Simulation summary

Compound; Space group; Case; expt.; Theory; Remark; Result
Y5AuSe4; I4/m; Y-site La (next to 2 Au and 4 Se), 1 out of 20; -; DFT (r2SCAN); -; density of states within about 0.4 eV of the Fermi energy 0.433 states/eV per atom
B2 NiAl; -; Al-site Co, 1 out of 16; -; DFT (r2SCAN); -; "density of states within about 0.4 eV of the Fermi energy 0.462 states/eV per atom; spin polarization ratio near the Fermi energy -7.33 %; total spin magnetic moment of the cell 2.666 μ_B; maximum spin magnetic moment on a single atom 2.062 μ_B"
(10-11)-oriented Nb2Co3Zn2 surface; R-3m; thickness t = 10.7 Å; -; r²SCAN+rVV10; -; "density of states within about 0.2 eV of the Fermi energy 0.497 states/eV per atom; spin polarization ratio near the Fermi energy 16.84 %; maximum spin magnetic moment on a single atom 1.520 μ_B"
WO3; Pm-3m; Mn substituting for W, 1 in 8; -; PBEsol+SOC; -; "total spin magnetic moment of the cell 4.975 μ_B; maximum spin magnetic moment on a single atom 2.405 μ_B; maximum absolute m_orb over all atomic sites 0.047 μ_B"
(10-10)-oriented Zr2Pd4ZnAl surface; P-3m1; thickness t = 7.4 Å; -; vdW-DF3-opt2; doubtful: it includes the strain energy of another functional's geometry; surface energy γ 2.1 J/m2
MoFeRhNi; I-4m2; (100) surface, 5.5 Å film; -; DFT (PBEsol); -; "average nearest-neighbor distance 2.527 Å; slab thickness d between the centres of the outermost atoms 3.624 Å; shortest nearest-neighbor distance 2.504 Å"
D03 Fe3Si; -; -; ordered moment = 2.4 μB (for Fe); mBEEF; -; "density of states within about 0.4 eV of the Fermi energy 0.790 states/eV per atom; spin polarization ratio near the Fermi energy -33.04 %; maximum spin magnetic moment on a single atom 2.550 μ_B"
Au3In4Sn2; I-4m2; neutral Au-site vacancy (next to 4 In and 4 Sn), supercell of 45 atoms; -; hybrid DFT (HSE06); -; density of states within about 0.4 eV of the Fermi energy 0.327 states/eV per atom
HfTa5W6; C2/m; neutral O interstitial, pure-element reservoirs, 24-atom supercell; -; DFT (r2SCAN); -; defect formation enthalpy ΔH_f -3.4 eV
NbW3MoC5; P3m1; neutral C-site vacancy (site 2 of 5), pure-element reservoirs, 40-atom supercell; -; SG4; doubtful: it includes the strain energy of another functional's geometry; defect formation enthalpy ΔH_f 2.5 eV
CaYRhGa; Amm2; Ga-site Pb, 25% Pb doping; -; DFT (r2SCAN); -; "lattice constant a 3.991 Å; unit-cell edge length b 4.150 Å; cell length c 11.55 Å; average bond length at the dopant site (2 nearest neighbors) 2.802 Å; relative change in mean atomic volume 2.806 %"
Ag5Ge2O6; P-31m; neutral Ag-site vacancy (10-fold site), supercell of 39 atoms; -; DFT (r2SCAN); -; density of states within about 0.4 eV of the Fermi energy 0.124 states/eV per atom